[PBE+U] KRbNiO2 (Cmcm): calculated band gap = 2.8 eV
[hybrid DFT (HSE06)] NbTaLuLaO₈ (P2, #3): calculated band gap = 5.0 eV
[DFT (r2SCAN)] YAlSi (Cmcm): calculated band gap = 0.0 eV
[PBE+D4] Li2AgAl (F-43m), (110) surface, 11.0 Å film: calculated band gap = 0.0 eV
[DFT (PBEsol)] SnSi3Ge4 (P-43m): calculated band gap = 0.2 eV
[HSE06@PBE] zincblende GaN (110) surface, 14.6 Å film: calculated band gap = 2.8 eV; vs experiment: bulk GaN (zincblende, F-43m): band gap = 3.3 eV (0 K, direct)
[DFT (PBE)] MgZnO2 (I41/amd), (101) surface, 7.7 Å film: calculated band gap = 1.4 eV; vs experiment: MgZnO2 (alloy, P63mc): band gap = 4.5 eV (film)
[HSE06@PBE] W₂SSe₃ (C2/m, #12), 2D sheet, 1 layer: calculated band gap = 2.2 eV
[HSE06@PBE] Al₅PAs₄ (100) surface (I4̄, #82), 8.9 Å film: calculated band gap = 0.4 eV
[PBEsol+D3(BJ)] corundum-type Ga₂O₃ (0001) surface, 6.8 Å film: calculated band gap = 2.8 eV; vs experiment: bulk Ga2O3 (α, corundum, R-3c): band gap = 5.1 eV
[DFT (PBEsol)] Ge-III (001) surface, 8.8 Å film, hydrogen-capped: calculated band gap = 1.4 eV
[DFT (PBE)] rutile ZnF₂ (P4₂/mnm, #136): calculated band gap = 3.5 eV; vs experiment: band gap = 7.0 eV
[DFT (PBE)] BiSb₃S₂Te₄ (010) surface (Cm, #8), 8.3 Å film: calculated band gap = 1.1 eV
[RPBE] coloradoite (HgTe): calculated band gap = 0.0 eV; vs experiment: band gap = 0 eV (a semimetal, at an unstated temperature)
[HSE06@PBE] Al₂In₃P₃As₂ (Cm, #8): calculated band gap = 1.7 eV
[AM05] SnBiPt₂ (P6̄m2, #187): calculated band gap = 0.0 eV
[DFT (PBEsol)] NiRuSi₄ (100) surface (C2/m, #12), 12.4 Å film: calculated band gap = 0.0 eV
[HSEsol] chalcopyrite-type SnZnSb₂ (110) surface, 6.7 Å film: calculated band gap = 0.3 eV; vs experiment: bulk SnZnSb2 (chalcopyrite, I-42d): band gap = 0.4 eV
[PBE+D3] BAlP₂ (112̄0) surface (R3m, #160), 5.3 Å film: calculated band gap = 0.6 eV
[HSE06@PBE] HgCdBr₄, 2D sheet: calculated band gap = 3.3 eV
[GW (G0W0@PBE)] In2Al2P3Sb (Amm2): calculated band gap = 1.2 eV
[HSE06@PBE] normal spinel SnZn₂O₄: calculated band gap = 2.1 eV
[hybrid DFT (HSE06)] SnSb₂Te₄ (R3̄m, #166): calculated band gap = 0.4 eV
[PBE0@PBE] Mg2CdO3 (I4/mmm): calculated band gap = 3.4 eV
[DFT (r2SCAN)] NiFeMn (110) surface (Pmmm, #47), 6.0 Å film: calculated band gap = 0.0 eV
[r2SCAN0] SnTiSrBaO₆ (I4̄, #82): calculated band gap = 5.4 eV
[DFT (PBE)] clinopyroxene MgGeO₃ (001) surface (C2/c, #15), 5.1 Å film: calculated band gap = 2.7 eV; vs experiment: bulk MgGeO3 (Pbca): optical gap = 5.68 eV (polycrystal, 295 K, diffuse reflectance)
[rev-vdW-DF2] Pb2SnO3 (P21/m): calculated band gap = 0.5 eV
[AM05] SbAs (112̄0) surface (R3m, #160), 6.1 Å film: calculated band gap = 0.4 eV; vs experiment: bulk SbAs (R3m): band gap = 0 eV (metallic, no gap)
[HSE06@PBE] Ge₅SiAsP₅ (Cm, #8), 2D sheet, 3 layers: calculated band gap = 1.1 eV
[hybrid DFT (HSE06)] GaIn₂PAs₂ (112̄0) surface (P3m1, #156), 8.4 Å film: calculated band gap = 1.7 eV
[DFT (PBEsol)] Zr₄CP₄ (I4/mmm, #139): calculated band gap = 0.0 eV